According to r²SCAN-L, InBi (indium bismuthide) (space group P4/nmm) ((001) plane strained biaxially by +2.4%) has a volume of 31.9 Å³/atom. Experiment gives unstrained InBi (P4/nmm) a volume of 29.88 Å³/atom (diffraction).